Simulation summary

We ran DFT-HSE06 on Li₄SnPbS₄Se₂ in Cm, no. 8 and found that its calculated band gap Eg is 2.29 eV.
We ran WC on the (100) facet of Au₃Sn₄ in C2/m, no. 12 (slab thickness = 11.3 Å) and found that its N(E) within ~0.2 eV of EF is 0.383 states/eV per atom.
We ran DFT-PBEsol on the (100) facet of matlockite-type cerium(III) oxychloride (slab thickness = 4.0 Å) and found that its WF is 3.21 eV.
When ScMnSi in P4/nmm, no. 129 is calculated with DFT-r2SCAN, the magnetic moment is 0.78 μB/atom.
Measurements on MoO3 (Pnma) find a band gap of 3.03 eV (orthorhombic, powder, UV-vis diffuse reflectance). When alpha-molybdic oxide is calculated with DSH, the calculated largest spacing between adjacent energy levels near the Fermi level is 3.854 eV and the calculated E_LUMO − E_HOMO is 3.854 eV.
We ran DFT-r2SCAN on tungsten at the scandium position in ScNiZn₄ in Pmma, no. 51 (1-in-4 replacement) and found that its N(E) within ~0.4 eV of EF is 0.411 states/eV per atom.
We ran DFT-HSE06 on the (001) facet of Pt₄In in Imma, no. 74 (slab thickness = 13.9 Å) and found that its N(E) within ~0.2 eV of EF is 0.488 states/eV per atom.
When a neutral vacant germanium site (6-fold site) in Ga₆Ge₅ in R3̄c, no. 167 (44-atom simulation cell, Ga-rich chemical potentials) is calculated with GAM (remark: doubtful: it includes the strain energy of another functional's geometry), the formation energy is 1.03 eV.
When iron at the manganese position in a sheet of MnS₂ (manganese disulphide) (dopant: Fe, 14.3%) is calculated with PBEsol+DMFT, the largest screened d-shell local moment in the paramagnetic phase is 3.157 μB and the maximum instantaneous local moment of a d shell is 3.392 μB.
When the (100) surface of CsRbSb2S4 in C2 (11.8 Å film) is calculated with DFT-HSE06, the calculated lowest direct band-gap energy E_dir is 2.567 eV.
We ran DFT-PBEsol on the (110) facet of V₄CrCo in P4/mmm, no. 123 (slab thickness = 8.2 Å) and found that its calculated band gap Eg is 0.00 eV.
When the (11-20) surface of MgInVCl6 in P312 (9.5 Å film) is calculated with DFT-r2SCAN, the electron affinity χ is 5.70 eV.
When LiGeBiTe3 in P3m1 is calculated with DFT-PBEsol (remark: without LO-TO splitting), the highest phonon wavenumber at q = 0 (without LO–TO splitting) is 226 cm^-1.
We ran DFT-PBEsol on the (101̄0) facet of Ti₂Cu₃Si in P6₃/mmc, no. 194 (slab thickness = 12.6 Å) and found that its WF is 4.09 eV.
We ran rMS-RPBEl on IrCoCuSi in F4̄3m, no. 216 and found that its N(E) within ~0.4 eV of EF is 0.549 states/eV per atom.
We ran DFT-HSE06 on a neutral vacant cadmium site in CuCd₂GaTe₄ in I4̄2m, no. 121 (simulation box of 32 atoms) (remark: doubtful: the run may have ended in a false, metastable or unconverged electronic or spin state) and found that its calculated largest spacing between adjacent energy levels near the Fermi level is 1.275 eV and its calculated E_LUMO − E_HOMO is 0.000 eV.